DFT results

cubic BiSnCa6N2 in Fm-3m, no. 225 by PBEsol -> Poisson's ratio (Hill) 0.198, polycrystalline longitudinal sound velocity 5.201 km/s, shear sound speed (polycrystalline) 3.192 km/s, Debye temperature from elastic constants 370.6 K
zinc-blende BiGa by PBE -> Poisson's ratio (Hill) 0.269, polycrystalline longitudinal sound velocity 3.022 km/s, shear sound speed (polycrystalline) 1.699 km/s, Debye temperature from elastic constants 174.7 K
cubic TaCaO3 in Pm-3m, no. 221 by PBEsol -> Poisson's ratio (Hill) 0.363, polycrystalline longitudinal sound velocity 6.358 km/s, shear sound speed (polycrystalline) 2.951 km/s, Debye temperature from elastic constants 424.4 K
MgLiBi in F-43m by r2SCAN+D3(BJ) -> Poisson's ratio (Hill) 0.287, polycrystalline longitudinal sound velocity 3.308 km/s, shear sound speed (polycrystalline) 1.808 km/s, Debye temperature from elastic constants 213.5 K
zinc-blende ZnTe by PBEsol -> Poisson's ratio (Hill) 0.294, polycrystalline longitudinal sound velocity 3.812 km/s, shear sound speed (polycrystalline) 2.058 km/s, Debye temperature from elastic constants 226.0 K [experiment: Poisson's ratio = 0.3 (isotropic average of measured elastic constants), longitudinal speed of sound = 3.8 km/s (298 K), Debye temperature = 225 K (from low-temperature elastic constants, on a single crystal)]
cubic PtZrSi in F-43m, no. 216 by PBE -> Poisson's ratio (Hill) 0.321, polycrystalline longitudinal sound velocity 5.127 km/s, shear sound speed (polycrystalline) 2.634 km/s, Debye temperature from elastic constants 328.2 K
BaIrO3 in Pm-3m by PBE -> Poisson's ratio (Hill) 0.341, polycrystalline longitudinal sound velocity 5.064 km/s, shear sound speed (polycrystalline) 2.485 km/s, Debye temperature from elastic constants 348.1 K [experiment: BaIrO3 (3C): Debye temperature = 335 K (calorimetric, low-temperature specific heat)]
cubic AlW3 in Pm-3n, no. 223, on the lattice of V3Al by PBEsol -> Poisson's ratio (Hill) 0.290, polycrystalline longitudinal sound velocity 6.334 km/s, shear sound speed (polycrystalline) 3.445 km/s, Debye temperature from elastic constants 481.6 K
double perovskite YNaCs2Cl6, on the lattice of Cs2NaLaCl6 by PBEsol -> Poisson's ratio (Hill) 0.242, polycrystalline longitudinal sound velocity 2.844 km/s, shear sound speed (polycrystalline) 1.659 km/s, Debye temperature from elastic constants 171.8 K
MgAuF3 in Pm-3m by WC -> Poisson's ratio (Hill) 0.328, polycrystalline longitudinal sound velocity 4.330 km/s, shear sound speed (polycrystalline) 2.191 km/s, Debye temperature from elastic constants 317.4 K
diamond-cubic Ge by r2SCAN -> Poisson's ratio (Hill) 0.198, theoretical Vickers hardness (Hv, empirical model) 8.321 GPa, polycrystalline longitudinal sound velocity 5.274 km/s, shear sound speed (polycrystalline) 3.235 km/s, Debye temperature from elastic constants 374.4 K [experiment: Poisson's ratio = 0.278 (close to -s12/s11, cube-axis value), microindentation hardness = 7.8 GPa, longitudinal speed of sound = 5400 m/s, transverse speed of sound = 3.2 km/s (cubic), Debye temperature = 374 K (diamond, 300 K)]
face-centered cubic Ru by LDA -> Poisson's ratio (Hill) 0.248, polycrystalline longitudinal sound velocity 7.102 km/s, shear sound speed (polycrystalline) 4.110 km/s, Debye temperature from elastic constants 576.5 K [experiment: Ru (A3, P63/mmc): Debye temperature = 580 K; Ru (P63/mmc): longitudinal speed of sound = 6728 m/s (polycrystal, 293 K); Ru (hcp, P63/mmc): Poisson's ratio = 0.25 (298 K, annealed), transverse speed of sound = 3740 m/s]
Heusler AlRu2Ta by PBE -> Poisson's ratio (Hill) 0.263, polycrystalline longitudinal sound velocity 6.066 km/s, shear sound speed (polycrystalline) 3.440 km/s, Debye temperature from elastic constants 464.9 K
cubic perovskite NbBaO3 in Pm-3m, no. 221 by r2SCAN -> Poisson's ratio (Hill) 0.277, polycrystalline longitudinal sound velocity 6.849 km/s, shear sound speed (polycrystalline) 3.801 km/s, Debye temperature from elastic constants 525.7 K
C15 CaAl2 in Fd-3m by PBEsol+D3(BJ) -> Poisson's ratio (Hill) 0.192, polycrystalline longitudinal sound velocity 7.128 km/s, shear sound speed (polycrystalline) 4.401 km/s, Debye temperature from elastic constants 532.3 K
rock-salt TlBr in Fm-3m by rSCAN -> Poisson's ratio (Hill) 0.351, polycrystalline longitudinal sound velocity 2.108 km/s, shear sound speed (polycrystalline) 1.009 km/s, Debye temperature from elastic constants 101.4 K [experiment: TlBr (CsCl type, Pm-3m): longitudinal speed of sound = 2.142 km/s (single crystal, 298 K, Hill average of single-crystal constants, ultrasonic pulse), transverse speed of sound = 1.096 km/s (single crystal, 298 K, Hill average of single-crystal constants, ultrasonic pulse); TlBr (Pm-3m): Poisson's ratio = 0.32, Debye temperature = 114 K (from elastic constants)]